Q: What does LC-ωPBE give for monoclinic SnPbS₄ in #14?
A: The calculated band gap is 4.76 eV.

Q: What does HSE06 give for tetragonal InB₂AlN₄ in #82?
A: The lowest zone-centre optic mode frequency (negative when imaginary) is 260.2 1/cm.

Q: What does r2SCAN give for monoclinic Ca₄Co₄BCSi₂ in #12?
A: The mean bond length at the C site for 2-fold coordination is 1.735 Å and the mean bond length at the B site for 2-fold coordination is 1.826 Å.

Q: What does HSE06+D3(BJ) give for hexagonal titanium diselenide in #186?
A: The calculated band gap is 0.00 eV.
Experimentally, TiSe2 (1T, normal state (1x1x1), P-3m1) has a band gap of 0.07 eV (300 K, earlier equilibrium experiments).

Q: What does HSE06 give for rhombohedral BFO (+1% biaxial strain parallel to (10-10))?
A: The c-axis lattice parameter is 14.12 Å, the ρ_calc is 8.179 g/cm^3, the mean nearest-neighbour (NN) spacing is 1.995 Å, the smallest first-neighbour distance of oxygen is 1.940 Å, the maximum first-shell O–neighbour separation r_max is 2.617 Å and the relative change in the (10-10) interplanar spacing is -0.799 %.
As measured, unstrained BiFeO3 (rhombohedral R3c perovskite) has a = 5.58, c = 13.9 Å (298 K, hexagonal axes). As measured, unstrained BiFeO3 (rhombohedral R3c) has a density of 8.33 g/cm³ (powder, X-ray density, XRD Rietveld).

Task: estimate the PBEsol result for tetragonal Hf₂RhPt₃ in #99 (remark: without LO-TO splitting).
Answer: maximum zone-center phonon frequency (no LO-TO splitting) 173 1/cm

Task: estimate the SevenNet-l3i5 (machine-learned potential) result for tetragonal NbMnPt₂ in #139 (remark: not the ground state).
Answer: E_f -0.55 eV/atom

Task: estimate the SG4 result for NbAlN2 in I41/amd.
Answer: volume per atom 9.5 Å^3/atom

Q: What does OFR2 give for B1 beryllium telluride?
A: The electronic DOS in a window of about ±0.2 eV centered on the Fermi energy is 0.308 states/eV per atom, the mean magnitude of the group velocity on the Fermi surface is 6.541 10⁵ m/s and the total energy per atom referenced to the zinc-blende (B3) structure is 501.7 meV/atom.

Task: estimate the MACE-MPA-0 (machine-learned potential) result for RhNi in P4/mmm.
Answer: volume per atom 12.7 Å^3/atom

Task: estimate the r2SCAN result for tetragonal ordered BaS₀.₂₅Se₀.₇₅ in #123 (remark: without LO-TO splitting).
Answer: maximum zone-center phonon frequency (no LO-TO splitting) 195 1/cm

Task: estimate the r2SCAN result for orthorhombic cadmium orthosilicate in #55.
Answer: calculated band gap 1.69 eV

Task: estimate the PET-OMat-S (machine-learned potential) result for tetragonal Al₄PNSb₂ in #115 (remark: without LO-TO splitting).
Answer: maximum zone-center phonon frequency (no LO-TO splitting) 416 1/cm

Task: estimate the r2SCAN result for B-V2O5 in C2/c.
Answer: ε(0) 91.4
As measured, V2O5 (Pmmn) has a static permittivity of 14.

Q: What does PBEsol give for Mg2SnSiO6 in R3?
A: The electron effective mass m* is 0.37 mₑ.

Task: estimate the PET-OMAD-S (machine-learned potential) result for cubic AlAgCu₄ in #216 (remark: without LO-TO splitting).
Answer: maximum zone-center phonon frequency (no LO-TO splitting) 359 1/cm